DFT results

compound  symmetry  system  theory  remark  CBM depth below vacuum [eV]  experiment
Si2COS(010) surface  Cc, No. 9  t_film = 12.3 Å  DFT (PBEsol)  -  4.11  -
aluminum phosphide  -  isolated sheet  revTPSS  -  2.79  -
Lu2PBi(11-20) surface  R-3m, No. 166  t_film = 4.0 Å  DFT (PBE)  -  3.67  -
In2Ga3PAs4  I-4m2  (100) surface, 6.1 Å film  PBE+D3(BJ)  -  4.70  -
lithium gallate(100) surface  Pna21, No. 33  t_film = 8.1 Å  DFT-LDA  -  4.14  -
AlInCO  P3m1  (11-20) surface, 6.9 Å film  DFT (PBEsol)  -  4.76  -
Fe2P-type barium chloride(10-10) surface  -  t_film = 20.8 Å  HSE06@PBE  -  1.88  -
ZrGeTe4  Cmc21, No. 36  isolated sheet, 1 ML  PBE+D3(BJ)  -  3.99  -
Tl5InI6  -  isolated sheet  DFT-LDA  doubtful  2.74  -
MoSSe  P63mc, No. 186  isolated sheet, 3-layer stack  HSE06@PBE  doubtful  3.23  -
zincblende mercury selenide(110) surface  -  t_film = 6.6 Å  HSE06 hybrid DFT  -  4.31  -
ordered Ge0.5Si0.5O2(110) surface  C2221, No. 20  t_film = 5.0 Å  DFT (PBEsol)  -  4.16  -
InGa2Al2Sb5  R3m  (11-20) surface, 8.8 Å film  DFT (PBEsol)  -  4.06  -
Sn2CGe(11-20) surface  R3m, No. 160  t_film = 5.9 Å  DFT (PBE)  -  4.01  -
zinc telluride(110) surface  -  t_film = 10.9 Å  DFT (PBEsol)  -  3.62  ZnTe (F-43m): electron affinity 3.5 eV (300 K)
ZrO2  P42/nmc  (101) surface, 8.8 Å film  HSE06@PBE  -  2.24  ZrO2 (phase not stated): electron affinity 2.4 eV
ordered Ga0.75Al0.25P0.25As0.75(11-20) surface  R3m, No. 160  t_film = 6.0 Å  DFT-LDA  -  5.05  -
arsenic  -  isolated sheet  HSEsol  doubtful: the cell's symmetry or starting geometry may have kept it from a lower structure  3.69  -
rubidium fluoride  -  (001) thin film, roughly 11 Å in thickness, outermost Rb sites occupied by Ag  DFT-LDA  -  5.13  -
Be3CdS3Se(11-20) surface  R3m, No. 160  t_film = 9.0 Å  HSE03  -  3.37  -
rocksalt rubidium chloride(001) surface  Fm-3m, No. 225  t_film = 13.4 Å  r2SCAN meta-GGA  -  0.83  RbCl (Fm-3m): electron affinity 0.5 eV (film, photoelectric yield with synchrotron radiation)
CdI2-type magnesium chloride  -  isolated sheet, 3-layer stack  DFT-LDA  -  2.86  -
Ge2TeSe  Pmc21  sheet, 1 layer  vdW-DF-cx  doubtful  3.55  -
clausthalite (lead selenide)  -  (001)-oriented surface, t_film = 12.3 Å  WC  -  3.64  PbSe (Fm-3m): electron affinity 4.2 eV